Calculated properties

## Mg7TiV8O16 (P-1)
HSE06 hybrid DFT results
theoretical energy band gap: 2.21 eV

## orthorhombic YAlO<sub>3</sub>, neutral vacant O site (Va<sub>O</sub>), oxygen-rich environment
HSE06 hybrid DFT results
E<sub>f</sub>: 6.77 eV

## Hg<sub>3</sub>Cd<sub>8</sub>TaSe<sub>12</sub> (P1, #1)
r²SCAN+rVV10 results
magnetization M: 0.00 Bohr magnetons per atom

## (20-21) MoNiP surface (P-62m, #189), spin-unpolarized
r2SCAN meta-GGA results
surface energy: 2.12 J/m^2

## Sr<sub>2</sub>In<sub>3</sub>Al (P3m1, #156), neutral vacant In site (Va<sub>In</sub>)
r2SCAN meta-GGA results
total magnetic moment change ΔM upon vacancy formation: 0.00 Bohr magnetons

## Bi<sub>2</sub>WO<sub>4</sub>(TeO<sub>3</sub>)<sub>2</sub> (C2/c, #15)
r²SCAN+rVV10 results
mean atomic volume: 14.2 Å³ per atom

## KCd2Sb2 (P4/nmm)
r²SCAN+rVV10 results
crystal density: 5.66 g/cm³
decomposition energy (negative if stable): 15 meV/atom
E<sub>coh</sub> per atom: 2.15 eV/atom
N(E<sub>F</sub>): 0.15 per eV per atom

## CaHg<sub>2</sub>ZnTe<sub>4</sub> (I-4, #82)
HSE06 hybrid DFT results
theoretical energy band gap: 1.37 eV

## InSiTe<sub>3</sub> (P-31m, #162)
G0W0 with spin-orbit coupling results
theoretical energy band gap: 0.95 eV

## MgCdSe<sub>2</sub> (Pna2<sub>1</sub>, #33)
r2SCAN meta-GGA results
magnetization M: 0.00 Bohr magnetons per atom

## fcc Li
r2SCAN meta-GGA results
shear modulus: 5 GPa
E-modulus: 13 GPa
measured: Li (Im-3m): Young's modulus 11.8 GPa; Li (bcc, Im-3m): shear modulus 4.3 GPa

## Ti2Co12P7 (P-6)
r2SCAN meta-GGA results
shear modulus: 112 GPa
E-modulus: 290 GPa

## beta-CaP<sub>2</sub>O<sub>6</sub>
r2SCAN meta-GGA results
theoretical energy band gap: 6.37 eV

## Zr<sub>3</sub>GeO<sub>8</sub> (I-42m, #121)
r2SCAN meta-GGA results
single-particle level of the hole polaron measured from the VBM: 1.36 eV
energy gain upon hole self-trapping: 0.424 eV

## Bi<sub>2</sub>TeO<sub>6</sub> (Cmce, #64)
HSE06+D3 results
E<sub>form</sub>: -1.18 eV/atom

## InSbS (C2/m, #12)
the study of doping limits (r²SCAN+rVV10, against HSE06's band edges) results
n-type dopability limit below the conduction-band minimum (CBM): 0.163 eV

## NiSb2O6 (P42/mnm)
r²SCAN+U results
Gibbs free energy of OH adsorption: 2.22 eV
overpotential for the oxygen evolution reaction (OER): 0.99 V
reaction Gibbs energy ΔG of the OH-to-O step: 2.18 eV

## ZnIn2SnO6 (Ibca)
r²SCAN+rVV10 results
crystal density: 6.90 g/cm³
decomposition energy (negative if stable): 27 meV/atom
E<sub>coh</sub> per atom: 4.60 eV/atom

## V<sub>8</sub>C<sub>7</sub> (P4<sub>3</sub>32, #212)
DFT-LDA results
bulk elastic modulus: 286 GPa

## tetragonal MnV<sub>2</sub>O<sub>4</sub> (I4<sub>1</sub>/amd, #141), neutral vacant O site (Va<sub>O</sub>)
r2SCAN meta-GGA results
total magnetic moment change ΔM upon vacancy formation: 0.00 Bohr magnetons

## Sc<sub>3</sub>SeS<sub>2</sub> (Immm, #71)
r2SCAN meta-GGA results
E<sub>form</sub>: -2.00 eV/atom

## wolframite-type MgMoO<sub>4</sub> (P2/c, #13), Co interstitial (Co<sub>i</sub>)
the study of a defect (r²SCAN, against HSE06's band edges) results
ΔH<sub>f</sub> of the defect at E<sub>F</sub> = E<sub>VBM</sub> + E<sub>g</sub>/2 in its most favorable growth limit: -1.15 eV
interstitial E<sub>f</sub> at E<sub>F</sub> = E<sub>g</sub>/2 (elemental chemical potential): -1.15 eV

## Hg<sub>3</sub>Cd<sub>8</sub>CrTe<sub>12</sub> (P1, #1)
r²SCAN+rVV10 results
crystal density: 6.24 g/cm³
decomposition energy (negative if stable): 49 meV/atom
E<sub>coh</sub> per atom: 2.32 eV/atom

## Sn<sub>4</sub>As<sub>3</sub> (R-3m, #166)
r²SCAN+rVV10 results
shear modulus: 37 GPa
E-modulus: 91 GPa

## MgHgS<sub>2</sub> (P-4m2, #115)
HSE06 hybrid DFT results
theoretical minimum direct band gap: 2.08 eV
bandgap calculated with spin–orbit coupling (SOC): 2.07 eV

## Cd<sub>2</sub>SiS<sub>4</sub> (I-4, #82)
G0W0 with spin-orbit coupling results
theoretical energy band gap: 3.52 eV

## (100) Al<sub>2</sub>Se<sub>3</sub> surface (Cc, #9)
r2SCAN meta-GGA results
remark: perhaps lowered by a distortion
surface energy: 0.51 J/m^2

## Bi15InO24 (P1), (12-1) surface
r2SCAN meta-GGA results
surface energy: 0.24 J/m^2

## CuAg9 (C2/m)
r2SCAN meta-GGA results
E<sub>form</sub>: 0.04 eV/atom

## CrVO4-type TiPO4 (Cmcm)
r²SCAN+U results
maximum on-site magnetic moment: 0.70 Bohr magnetons
J<sub>s</sub>: 0.00 T
magnetic energy difference ΔE = E<sub>other</sub> − E<sub>FM</sub> (lowest-energy other order): -20 meV per magnetic atom

## InAlO2 (Pbca)
HSE06 hybrid DFT results
magnetization M: 0.00 Bohr magnetons per atom

## wurtz-stannite Ag<sub>2</sub>CdSiS<sub>4</sub>
HSE06 hybrid DFT results
theoretical minimum direct band gap: 2.21 eV
measured: band gap 2.56 eV (powder, diffuse reflectance)